Calculated properties

Within r²SCAN, Sc2AlGa3N6 [P2/m] (remark: doubtful) is found to have a hole conductivity effective mass (directional harmonic mean) of 0.622 mₑ.
Within GGA-PBE, Al2PdRu [No. 123] (remark: doubtful: it includes the strain energy of another functional's geometry) is found to have a ΔHf of -0.80 eV per atom.
Within r2SCAN+D3(BJ), GaInS2 [No. 187] is found to have an electron effective mass of 0.19 mₑ.
CoPdTe2Se2 [No. 10] was studied in PET-OMat-S (machine-learned potential), where its lowest optical phonon frequency at Γ (imaginary shown as negative) equals 89.24 1/cm.
Sn2Si3Ge5 [I-4m2] was studied in GGA-PBEsol, where its ΔHf equals 0.06 eV per atom.
Within CHGNet 0.3.0 (machine-learned potential), PbSi3 [No. 10] (remark: doubtful: it relaxed to a cell whose proportions differ from the given one's by over 8%) is found to have an average volume per atom of 24.8 Å³/atom.
Within HSE06@PBE, a sheet of Pt3TeSSe4 (+1.6% uniaxial strain along a shortest lattice vector) (remark: doubtful) is found to have an E_vac − E_CBM of 4.41 eV.
B2NP [No. 156] (+1% uniaxial deformation along [1-100], cell otherwise fixed) was studied in GGA-PBEsol, where its elastic strain energy equals 1.190 meV per atom and its σ (uniaxial, tension positive) equals 4.444 GPa.
Experiment gives ZnMgO2 (alloy, P63mc) a band gap of 4.5 eV (film). ZnMgO2 [No. 123] (uniaxial [100] strain of -4.5%) was studied in rSCAN, where its calculated minimum direct band gap equals 3.627 eV.
GaInAsBi [No. 156] was studied in DFT-LDA, where its lowest optical phonon frequency at Γ (imaginary shown as negative) equals 28.17 1/cm.
GaIn7N8 [No. 156] was studied in LAK, where its calculated minimum direct band gap equals 0.481 eV.
Ga3AsSb2 [No. 156] was studied in r2SCAN+D3(BJ), where its calculated electronic band gap equals 0.00 eV.
MnVPb3O8 [No. 160] was studied in GGA-PBEsol, where its calculated electronic band gap equals 0.80 eV.
Mn2AsBr [No. 156] (lattice fixed to that of Mn2PBr) was studied in optB88-vdW, where its magnetization M equals 0.00 μB per atom.
Li4SiCS6 [No. 5] was studied in GGA-PBE, where its average volume per atom equals 19.3 Å³/atom.
Measurements on PbS (Fm-3m) find a band gap of 0.39 eV (300 K). Within DFT-LDA, PbS [Cmcm] is found to have a calculated electronic band gap of 0.86 eV.